First-principles data

At the DFT (r2SCAN) level, Rh8B (space group Fm-3m) shows a largest site-resolved magnetic moment of 0.07 μ_B, a saturation magnetisation μ_0M_s of 0.05 T, a magnitude of the spin polarisation P at the Fermi energy of 6 % and an energy change from FM to the most stable non-FM ordering of 0.0 meV per magnetic atom.
At the r2SCAN+U+rVV10 level, Cs3Mn2F9 (space group C2, #5) (remark: the magnetic order is undecided) shows a largest site-resolved magnetic moment of 3.22 μ_B, a saturation magnetisation μ_0M_s of 0.39 T and an energy change from FM to the most stable non-FM ordering of 0.0 meV per magnetic atom.
At the r2SCAN+U level, Rb2MoF6 (space group I4/m, #87) (remark: the magnetic order is undecided) shows a largest site-resolved magnetic moment of 1.09 μ_B, a saturation magnetisation μ_0M_s of 0.14 T and an energy change from FM to the most stable non-FM ordering of 0.0 meV per magnetic atom.
According to r2SCAN+rVV10, Cs9Cr2P4H5 (space group I4/mmm, #139) has a largest site-resolved magnetic moment of 1.94 μ_B, a saturation magnetisation μ_0M_s of 0.00 T and an energy change from FM to the most stable non-FM ordering of -180 meV per magnetic atom.
According to DFT (r2SCAN), SrMnIrO6 (space group P312, #149) has a largest site-resolved magnetic moment of 2.41 μ_B and a saturation magnetisation μ_0M_s of 0.00 T.
According to DFT (PBE), GdZn2 (space group P6/mmm, #191) has a largest site-resolved magnetic moment of 7.09 μ_B, a saturation magnetisation μ_0M_s of 1.39 T, a magnitude of the spin polarisation P at the Fermi energy of 1 % and an energy change from FM to the most stable non-FM ordering of 20 meV per magnetic atom.
At the DFT (PBE) level, CaFeO2Cl (space group C2/m, #12) shows a largest site-resolved magnetic moment of 3.40 μ_B, a saturation magnetisation μ_0M_s of 0.00 T and an energy change from FM to the most stable non-FM ordering of -264 meV per magnetic atom.
According to r2SCAN+rVV10, Eu3BiN (space group Pm-3m, #221) has a largest site-resolved magnetic moment of 6.66 μ_B, a saturation magnetisation μ_0M_s of 1.93 T, a magnitude of the spin polarisation P at the Fermi energy of 97 % and an energy change from FM to the most stable non-FM ordering of 47 meV per magnetic atom.
At the DFT (PBE) level, Sr2NiIrO6 (space group P21/c, #14) shows a largest site-resolved magnetic moment of 1.48 μ_B, a saturation magnetisation μ_0M_s of 0.00 T and an energy change from FM to the most stable non-FM ordering of -25 meV per magnetic atom.
At the DFT (r2SCAN) level, MnIrAs (space group Pnma, #62) shows a largest site-resolved magnetic moment of 3.97 μ_B, a saturation magnetisation μ_0M_s of 1.01 T and a magnitude of the spin polarisation P at the Fermi energy of 4 %.
According to r2SCAN+U, NiMn2Cl6 (space group P2/m, #10) (remark: the magnetic order is undecided) has a largest site-resolved magnetic moment of 4.49 μ_B, a saturation magnetisation μ_0M_s of 0.58 T and an energy change from FM to the most stable non-FM ordering of -15 meV per magnetic atom.
According to DFT (r2SCAN), MnVSe2 (space group Pnnm, #58) has a largest site-resolved magnetic moment of 4.30 μ_B, a saturation magnetisation μ_0M_s of 0.00 T and an energy change from FM to the most stable non-FM ordering of -157 meV per magnetic atom.
According to DFT (r2SCAN), MnIr3Pt2Cu2 (space group P4/mmm, #123) has a largest site-resolved magnetic moment of 3.93 μ_B, a saturation magnetisation μ_0M_s of 0.00 T, a magnitude of the spin polarisation P at the Fermi energy of 0.0 % and an energy change from FM to the most stable non-FM ordering of -175.8 meV per magnetic atom.
At the DFT (r2SCAN) level, Sr3CrRh2O9 (space group P4/mmm, #123) (remark: the magnetic order is undecided) shows a largest site-resolved magnetic moment of 1.69 μ_B, a saturation magnetisation μ_0M_s of 0.03 T, a magnitude of the spin polarisation P at the Fermi energy of 87 % and an energy change from FM to the most stable non-FM ordering of -24 meV per magnetic atom.
At the DFT (PBE) level, Tl2MnSnTe4 (space group I-42m) shows a largest site-resolved magnetic moment of 4.20 μ_B, a saturation magnetisation μ_0M_s of 0.00 T and an energy change from FM to the most stable non-FM ordering of -28 meV per magnetic atom.
According to DFT (r2SCAN), HfCo3 (space group P-4m2, #115) has a largest site-resolved magnetic moment of 1.85 μ_B, a saturation magnetisation μ_0M_s of 0.88 T, a magnitude of the spin polarisation P at the Fermi energy of 34 % and an energy change from FM to the most stable non-FM ordering of 39 meV per magnetic atom. Experimentally, HfCo3 (C15, Fd-3m) has a saturation moment per atom of 0.09 μB.
At the DFT (r2SCAN) level, BaMnSb2 (space group Imm2, #44) shows a largest site-resolved magnetic moment of 4.20 μ_B, a saturation magnetisation μ_0M_s of 0.00 T and an energy change from FM to the most stable non-FM ordering of -304 meV per magnetic atom. In the lab, BaMnSb2 (I4/mmm) shows an ordered moment of 3.95 μB (for Mn, at 4 K, by neutron diffraction, on a single crystal).
According to DFT (r2SCAN), Ta4VN5 (space group P63/mmc, #194) has a largest site-resolved magnetic moment of 1.46 μ_B, a saturation magnetisation μ_0M_s of 0.00 T, a magnitude of the spin polarisation P at the Fermi energy of 0.0 % and an energy change from FM to the most stable non-FM ordering of -114.3 meV per magnetic atom.
At the r2SCAN+U level, ZnFe2TcO6 (space group R3, #146) shows a largest site-resolved magnetic moment of 3.94 μ_B, a saturation magnetisation μ_0M_s of 0.33 T and an energy change from FM to the most stable non-FM ordering of -217 meV per magnetic atom.
At the r2SCAN+rVV10 level, KNaIrO4 (space group C2/c, #15) shows a largest site-resolved magnetic moment of 0.90 μ_B, a saturation magnetisation μ_0M_s of 0.00 T and an energy change from FM to the most stable non-FM ordering of -179 meV per magnetic atom.
At the r2SCAN+U level, RbMn2F6 (space group Imma) shows a largest site-resolved magnetic moment of 4.10 μ_B, a saturation magnetisation μ_0M_s of 0.72 T and an energy change from FM to the most stable non-FM ordering of 12 meV per magnetic atom.
According to DFT (r2SCAN), Mn5Ge3B (space group P63/mcm, #193) has a largest site-resolved magnetic moment of 2.80 μ_B, a saturation magnetisation μ_0M_s of 1.38 T, a magnitude of the spin polarisation P at the Fermi energy of 23 % and an energy change from FM to the most stable non-FM ordering of 29 meV per magnetic atom.
At the r2SCAN+U level, Ac2NiCoO6 (space group P4/mmm, #123) shows a largest site-resolved magnetic moment of 1.78 μ_B, a saturation magnetisation μ_0M_s of 0.29 T, a magnitude of the spin polarisation P at the Fermi energy of 100 % and an energy change from FM to the most stable non-FM ordering of 87 meV per magnetic atom.
According to r2SCAN+rVV10, Mn2Rh3Ge (space group I4/mmm, #139) has a largest site-resolved magnetic moment of 3.93 μ_B, a saturation magnetisation μ_0M_s of 1.30 T, a magnitude of the spin polarisation P at the Fermi energy of 52 % and an energy change from FM to the most stable non-FM ordering of 26 meV per magnetic atom.